compound  symmetry  functional  result  experiment
LaPd2Zn10  Fmmm, #69  DFT-r2SCAN  reflectance at 450 nm 64 %; reflectance at 550 nm 64 %; reflectance at 633 nm 67 %; reflectance at 650 nm 69 %  -
SrCu2Ga  R-3m, #166  DFT-r2SCAN  DOS at the Fermi level 0.45 per eV per atom  -
NbPd2Te3  P21/m, #11  r²SCAN+rVV10  C46 12.4 GPa  -
V4CoIr5  P4/mmm  DFT-r2SCAN  electric field gradient (EFG) Vzz at cobalt nuclei 3.76 ×10²¹ V/m²; asymmetry parameter η of the Co EFG tensor 0.00; modulus of the cobalt nuclear quadrupole coupling e²Qq/h 38.2 MHz; maximum cobalt nuclear quadrupole resonance (NQR) frequency 8.18 MHz  -
SrZnGa2  Pnma, #62  DFT-r2SCAN  mean Bader basin volume V_Bader of Sr 19.9 Å³; mean Bader basin volume V_Bader of Zn 19.9 Å³; mean Bader basin volume V_Bader of Ga 24.8 Å³  -
TiCrAlC  P-3m1, #164  DFT-r2SCAN  intraband plasma frequency 2.60 eV; square root of the mean-square Fermi velocity 2.85 ×10⁵ m/s; ρ0λ product 22.4 ×10⁻¹⁶ Ω m²; lowest free-carrier plasma energy 1.23 eV; maximum plasma frequency 3.06 eV; ρλ along the most favorable axis 16.4 ×10⁻¹⁶ Ω m²  -
V3CrMn4  P4/mmm, #123  DFT-r2SCAN  imaginary part of the interband dielectric function at 3 eV 21; imaginary part of the interband dielectric function at 5 eV 9.8  -
Cs2PuCl6 (dicesium hexachloroplutonate)  P-3m1, #164  r²SCAN+rVV10  V/N 31.4 Å³ per atom  volume 32.26 Å³/atom (diffraction)
Sc3NiPd2  P-3m1, #164  DFT-r2SCAN  intraband plasma frequency 6.22 eV; square root of the mean-square Fermi velocity 6.40 ×10⁵ m/s; ρ0λ product 8.38 ×10⁻¹⁶ Ω m²; lowest free-carrier plasma energy 6.14 eV; maximum plasma frequency 6.26 eV; ρλ along the most favorable axis 8.25 ×10⁻¹⁶ Ω m²  -
PdSc6S4  Cmcm, #63  DFT-r2SCAN  reflectance at 450 nm 31 %; reflectance at 550 nm 48 %; reflectance at 633 nm 56 %; reflectance at 650 nm 56 %  -
ScZr2Co9  R-3m, #166  DFT-r2SCAN  mean Bader basin volume V_Bader of Sc 10.8 Å³; mean Bader basin volume V_Bader of Zr 13.7 Å³; mean Bader basin volume V_Bader of Co 13.6 Å³  -
SrCaZn4  F-43m, #216  DFT-r2SCAN  mean Bader basin volume V_Bader of Sr 19.3 Å³; mean Bader basin volume V_Bader of Ca 15.0 Å³; mean Bader basin volume V_Bader of Zn 22.8 Å³  -
EuGa2O(BO3)2  C2, #5  DFT-r2SCAN  V/N 14.2 Å³ per atom  -
Y2Ni15Zn2  R-3m  DFT-r2SCAN  first-neighbor distance r(Ni–Ni) 2.37 Å; first-neighbor distance r(Zn–Zn) 2.40 Å; Y–Ni nearest-neighbor distance 2.92 Å  -
Zr9Mo4Ir  P63/mmc, #194  DFT-r2SCAN  ρ × λ (worst axis) 24.7 ×10⁻¹⁶ Ω m²  -
Li8CdGa2  R-3m, #166  DFT-r2SCAN  Cd 4d PDOS at EF (states/eV/Cd atom) 0.004; Ga 4s PDOS at EF (states/eV/Ga atom) 0.060; Ga 4p PDOS at EF (states/eV/Ga atom) 0.78  -